Benchmark for Cs4Re6S13 (C2/c)

Volume
- lab: 25.29 Å³/atom (diffraction)
- calculated, r²SCAN+rVV10: 24.87 Å³/atom